formula	space group	case	theory	remark	result	measured
tetragonal SSiZr	P4/nmm	neutral S(Si), 24-atom cell	DFT-PBE	-	calculated occupied-unoccupied gap 0.000 eV	-
GaAs	I-4m2	Fe substituting for Ga, under +3% of biaxial strain in the (001) plane, 1 in 16	DFT-PBEsol	doubtful	total spin moment ms of the cell 4.147 Bohr magnetons; largest local spin magnetic moment μ_spin 2.977 Bohr magnetons	-
NiZnSn2	P-3m1	(10-10) surface, 14.7 Å film	DFT (LDA)	-	surface energy 1.04 J/m^2	-
monoclinic Ge₅Si₃Sn₂	Cm	-	DFT-PBE	-	a 13.64 Å; lattice parameter b 4.128 Å; unit cell dimension c 10.11 Å	-
Te	-	thin film exposing the (0001) face, about 14 Å thick, with S for the outermost Te	DFT-PBEsol	-	electron work function 5.38 eV	-
RuCoAl2	P4/mmm	(110) surface, 6.2 Å film	DFT-r2SCAN	-	electronic density of states near the Fermi level (within about 0.2 eV) 0.692 states/eV per atom; degree of spin polarisation around EF -42.81 %; largest local spin magnetic moment μ_spin 1.076 Bohr magnetons	-
Mg2CdZnO4	P3m1	-	DFT-PBEsol	-	ΘD (elastic) 388.0 K	-
tetragonal MnNaP	P4/nmm	-	DFT-PBE	-	electronic density of states near the Fermi level (within about 0.2 eV) 0.519 states/eV per atom; degree of spin polarisation around EF -34.22 %; largest local spin magnetic moment μ_spin 1.361 Bohr magnetons	ordered moment 3.63 μB (for Mn, at 15 K, by neutron diffraction)